First-principles data

Within evGW@r²SCAN, Ge1 Si2 (space group P-3m1) (+1% (0001) biaxial strain, out-of-plane dimension fixed) is found to have a computed band gap of 1.08 eV.
Within HISS, Al1 Pd1 Rh2 (space group P4/mmm) is found to have a computed band gap of 0.00 eV.
Co1 Ge1 V1 (space group F-43m) was studied in HSE06, where its computed band gap equals 1.62 eV.
CaIrSn (space group P4/nmm) (-1.5% biaxial strain in the (001) plane) was studied in TASK, where its computed band gap equals 0.00 eV.
Hg5 Ir2 (space group C2/m) was studied in r2SCAN, where its computed band gap equals 0.00 eV.
Within HSE06, ordered Sn0.75Ge0.25O2 (space group P-4m2) (+2% isotropic strain within the (110) plane) is found to have a computed band gap of 2.61 eV.
Within optB88-vdW, Li1 Mg1 O4 V1 (space group Cmcm) (under an applied pressure of 10 GPa) is found to have a computed band gap of 3.46 eV. Experiment gives Li1 Mg1 O4 V1 (Cmcm) at ambient pressure a band gap of 3.43 eV (powder, UV-Vis diffuse reflectance).
TiSeTe (space group F-43m) was studied in PBEsol, where its computed band gap equals 0.00 eV.
Within HSEsol, Co3 Cu1 W2 (space group R-3m) (at the lattice parameters of Nb2Co3Cu) is found to have a computed band gap of 0.00 eV.
Pt4 Si3 Sn1 Ti4 (space group I-42m) was studied in HSE06, where its computed band gap equals 1.61 eV.
Within HISS, Hg2Cd2Se2TeS (space group P1) is found to have a computed band gap of 1.10 eV.
Within WC, burnt lime (CaO) (space group P6_3mc) is found to have a computed band gap of 3.30 eV. In experiments on CaO (Fm-3m), the band gap is 6.9 eV (direct, from optical data).
C2 Si2 Ta1 V3 (space group P3m1) (at the lattice parameters of TaV3Ga2C2) was studied in HSE06, where its computed band gap equals 0.00 eV.
Within TASK, Ge4SSeTe2 (space group R3m) (at 6 GPa) is found to have a computed band gap of 0.17 eV.
Within HSE06+D3(BJ), Pt3TeS2Se3 (space group P3m1) (remark: doubtful: it relaxed to a cell whose proportions differ from the given one's by over 8%) is found to have a computed band gap of 0.00 eV.
manganese(II) metasilicate (MnSiO3) (space group R-3) (+1.6% (0001) biaxial strain, out-of-plane dimension fixed) was studied in PBEsol+DMFT, where its computed band gap equals 5.47 eV.
Within HSE06, copper aluminium disulphide (CuAlS2) (space group P6_3/mmc) (+1.2% axial strain in the [11-20] direction) is found to have a computed band gap of 2.43 eV. Experimentally, unstrained CuAlS2 (chalcopyrite, I-42d) has a band gap of 3.5 eV (direct).
Within r²SCAN+rVV10, Fe1 Mn2 Pd1 (space group Pmm2) (under an applied pressure of 4 GPa) is found to have a computed band gap of 0.00 eV.
Within HSE06+D3(BJ), boron monoselenide (BSe) (space group P-3m1) is found to have a computed band gap of 2.75 eV.
Nb1 Pb1 Rh1 (space group F-43m) was studied in HSE06, where its computed band gap equals 1.47 eV.
In2AlP2As (space group I-4m2) was studied in HSE06, where its computed band gap equals 1.73 eV.
La2Ru3Co (space group R-3m) was studied in PBEsol, where its computed band gap equals 0.00 eV.
MgGa2Te4 (space group P-42m) was studied in HSE06, where its computed band gap equals 1.44 eV.
Within LDA, ordered AlAs0.5Sb0.5 (space group P3m1) (-2.4% isotropic strain within the (10-10) plane) (remark: doubtful: the gap is so narrow that the bands may be crossed or inverted) is found to have a computed band gap of 0.07 eV.